Crystal	Space group	Case	Method	Remark	Result	experimental value
Al2Ga4BAs7	No. 160	-	PBEsol	-	second-order elastic constant C44 39.43 GPa; Poisson's ratio ν_H in the Hill approximation 0.257; Vickers hardness H_V from an empirical formula 6.552 GPa; longitudinal wave velocity of the polycrystalline aggregate 5.253 km s⁻¹; v_t (polycrystal) 3.004 km s⁻¹; elastic Debye temperature θ_D 357.9 K	-
GaBiO3	No. 8	at 12 GPa	PBEsol	-	mean atomic volume 12 Å³/atom	-
ordered In0.2Ga0.8P0.6As0.4	No. 44	-	PET-OMAD-S (machine-learned potential)	-	wavenumber of the lowest-lying optical phonon at the Brillouin zone centre (negative if imaginary) 58.06 cm-1	-
SnCd4S5	No. 139	-	AM05	-	density of states within about 0.2 eV of the Fermi energy 0.111 states/eV per atom	-
Al6As5Sb	C222	at 2 GPa	r2SCAN	-	a 5.713 angstrom; cell parameter along the b axis 17.11 angstrom; unit-cell parameter c 5.713 angstrom; calculated density 3.914 g/cm³; avg. NN distance r_NN 2.457 angstrom; smallest first-neighbour distance of arsenic 2.442 angstrom	-
ordered Ga0.25Al0.75Sb0.25As0.75	No. 156	-	PET-OMAD-S (machine-learned potential)	-	wavenumber of the lowest-lying optical phonon at the Brillouin zone centre (negative if imaginary) 46.14 cm-1	-
In4Sb2S3	No. 164	-	rVV10	-	mean atomic volume 26 Å³/atom	-
BiGa2SbSe8	No. 65	-	PBEsol	-	mean atomic volume 26 Å³/atom	-
Be3ZnSe4	P-43m	-	PBEsol	-	mean atomic volume 18 Å³/atom	-
Zr3SSe5	P3m1	+1% biaxial strain in the (0001) plane	r2SCAN+D3(BJ)	without LO-TO splitting	highest Γ-point phonon frequency 308 cm-1	-
PtLa2Se	No. 166	-	PBEsol	-	density of states within about 0.2 eV of the Fermi energy 0.628 states/eV per atom; Fermi-surface average of v_F 2.891 10⁵ m/s; Voigt–Reuss–Hill shear modulus 27.36 GPa; polycrystalline Young's modulus (Hill) 72.79 GPa; second-order elastic constant C11 106.5 GPa; second-order elastic constant C12 45.50 GPa	-
W2Nb2GeSi7	P4mm	-	HSEsol	-	density of states within about 0.4 eV of the Fermi energy 0.197 states/eV per atom	-
ordered LiCdP0.5As0.5	No. 160	on the lattice of Li2Cd2PSb	r2SCAN	-	calculated smallest direct gap 0.358 eV	-
Zn7Sb	No. 187	-	PBEsol	-	calculated band-gap energy 0.0 eV	-
Zr4CuZn	P4/mmm	-	OFR2	-	ΔE_f -0.2 eV atom⁻¹	-
SnCu2Au2	No. 107	-	HISS	-	calculated band-gap energy 0.0 eV	-
AlB3N4	P-43m	-1.5% uniaxial strain along [111]	LDA	-	mean atomic volume 7 Å³/atom	-
Zr3GeO8	I-42m	-	rigid-ion Morse (force field)	-	mean atomic volume 11 Å³/atom	volume = 10.91 Å³/atom (diffraction)
Cd2MgTe3	No. 36	-2.25% uniaxial strain along [001], other dimensions held	r2SCAN	-	wavenumber of the lowest-lying optical phonon at the Brillouin zone centre (negative if imaginary) 28.83 cm-1; average ε_∞ 6.338; directionally averaged long-wavelength refractive index 2.518	-
MgIrZn	Imma	-	HSE06	-	calculated band-gap energy 0.0 eV	-
indium nitride	No. 216	-1% uniaxial strain along [110]	r2SCAN	-	calculated band-gap energy 0.0 eV	unstrained InN (zincblende, F-43m): band gap = 0.61 eV (direct)
NaSbTe2	No. 99	-	PET-OMat-S (machine-learned potential)	-	wavenumber of the lowest-lying optical phonon at the Brillouin zone centre (negative if imaginary) -78.76 cm-1	-
Ni2RhLu3	No. 123	on the lattice of Sc3RhNi2	PBEsol	-	wavenumber of the lowest-lying optical phonon at the Brillouin zone centre (negative if imaginary) 71.06 cm-1	-
BiSn6Au3Sb2	No. 12	-	r2SCAN	-	mean atomic volume 26 Å³/atom	-
PbCaSeO6	No. 149	-	GW (G0W0@PBE)	-	calculated smallest direct gap 3.243 eV	-
PtCoW	No. 44	-2% uniaxial strain along [010]	LDA	-	density of states within about 0.2 eV of the Fermi energy 0.758 states/eV per atom; Fermi-surface average of v_F 4.008 10⁵ m/s; strain energy E_s 3.657 meV per atom; uniaxial stress (+ tensile, − compressive) -4.470 GPa	-
Cu2Zn	No. 227	-	PET-OMat-S (machine-learned potential)	-	mean atomic volume 13 Å³/atom	-
Ag2MgSiSe4	No. 121	-	PBEsol	-	bulk modulus B 57 GPa	-
ordered Sr0.5Ca0.5Si2	No. 119	-	r2SCAN	-	ρ(300 K) 28 micro-ohm cm	-
cadmium selenide	No. 136	+3.6% shear strain between [110] and [001]	HSE06	-	calculated smallest direct gap 1.592 eV; strain energy E_s 1.545 meV per atom; shearing stress (τ) 0.452 GPa	unstrained CdSe (hexagonal, P63mc): band gap = 1.74 eV
ordered Cs0.5Li0.5I	No. 129	+3% uniaxial strain along [001]	PET-OMat-S (machine-learned potential)	-	mean atomic volume 44 Å³/atom	-
ordered HfTa0.5Nb0.5N2	No. 156	-	PBEsol	-	ρ(300 K) 57 micro-ohm cm	-